| formula | symmetry | case | theory | V/N [A^3/atom] | experimental value |
|---|---|---|---|---|---|
| FePtNi4 | Cmmm | - | SevenNet-0 (machine-learned potential) | 11.8 | - |
| Al3B2Sb3As2 | R3m | - | r2SCAN meta-GGA | 22.7 | - |
| ordered IrNiGe1.5Si0.5 | Pm | biaxially strained by -1.5% in the (010) plane | DFT (PBEsol) | 14.0 | - |
| C20H14N2S6 | P21/c | 4.5 GPa | HSE06+D3(BJ) | 9.6 | C20H14N2S6 (P21/c) at ambient pressure: volume 12.11 Å³/atom (271 K, diffraction) |
| Al2IrCrO8 | Cmmm | - | DFT (PBEsol) | 9.5 | - |
| SmAgAuGa2 | P4/nmm | - | HSE06 hybrid DFT | 21.8 | - |
| wurtzite-stannite copper zinc germanium sulfide | - | -0.8% uniaxial deformation along [010] | DFT (PBEsol) | 18.2 | - |
| ordered In0.5Ga0.5BAs2 | Cm | - | DFT (PBEsol) | 18.8 | - |
| ReTe2Cl12 | P-1 | -2.4% uniaxial strain along [001] | r2SCAN+rVV10 | 26.4 | unstrained ReTe2Cl12 (R-3): volume 28.20 Å³/atom (diffraction) |
| NbSn | Pm-3m | - | rVV10 | 20.5 | - |
| Cs2InH4F | P4/mmm | - | vdW-DF | 24.2 | - |
| Si2GeC3 | Cm | ordering with Cm symmetry, 50% of pairs unlike | r2SCAN meta-GGA | 10.8 | - |
| YZnIn | Imm2 | - | DFT (PBEsol) | 21.9 | - |
| LaYAl2O6 | Imm2 | 12 GPa | SevenNet-0 (machine-learned potential) | 10.2 | - |
| ordered RuSi0.75Ge0.25 | R3 | - | DFT (PBEsol) | 13.2 | - |
| RuPdSi4 | R-3m | - | SCAN+rVV10 | 15.1 | - |